Simulation summary

GW (G0W0 from PBE) gives sellaite (magnesium fluoride) a computed minimum direct band gap of 11.40 eV. In the lab, it shows a band gap of 12.0 eV.
rVV10 gives BN (boron nitride) [P6_3/mmc, No. 194] (+1% biaxial strain in the (0001) plane) a volume of 9 A^3/atom. In experiments on unstrained BN (P63/mmc), the volume is 9.04 Å³/atom (diffraction).